Calculated properties

## ordered PtGe₀.₂₅Si₀.₇₅ (Cmc2₁, No. 36)
PBEsol results
formation energy: -0.7 eV/atom

## Nb2CN (Fd-3m)
PBEsol results
volume: 11 Å³/atom

## ordered GeS₁.₂₅Se₀.₇₅ (P1, No. 1), at a pressure of 4 GPa
PBE+D3(BJ) results
density: 5.094 g/cm³
mean distance to the nearest neighbour: 2.433 Å
mean distance from the Ge site to its 6 nearest neighbours: 2.454 Å

## TaNbVN₃ (P3m1, No. 156), at a pressure of 6 GPa
PBEsol results
change in volume: -1.663 %

## TiTaRuAl (P4mm, No. 99)
LDA results
volume: 15 Å³/atom

## CsTiTeSe (Pmm2, No. 25)
LDA results
density: 4.289 g/cm³
mean distance to the nearest neighbour: 2.716 Å
lattice constant a: 4.147 Å
lattice constant b: 4.426 Å
lattice constant c: 8.170 Å
mean distance from the Te site to its 2 nearest neighbours: 2.635 Å

## Li2AgP (P63/mmc), at 4.5 GPa
r2SCAN results
change in volume: -6.826 %

## NiPt (R3̄m, No. 166)
PBE results
net magnetic moment: 0.5 μB/atom
expt.: Ni0.5Pt0.5 (alloy, Fm-3m): saturation moment per atom 0.22 μB (average moment per atom)

## W4S7Se (P3m1)
PBE0@PBE results
calculated band gap: 1.9 eV

## TiV2NbO8 (Pmmm), +1.6% uniaxial strain along [100]
LDA results
net magnetic moment: 0.2 μB/atom

## Lu₂GaScO₆ (P6̄m2, No. 187), applied [112̄0]–[11̄00] shear of +3%
PET-OMAD-S (machine-learned potential) results
energy relative to the unstrained cell: 1.266 meV/atom
shear stress: 1.127 GPa

## hcp Cu (P63/mmc)
r2SCAN results
volume: 12 Å³/atom
expt.: Cu (Fm-3m): volume 11.60 Å³/atom (diffraction)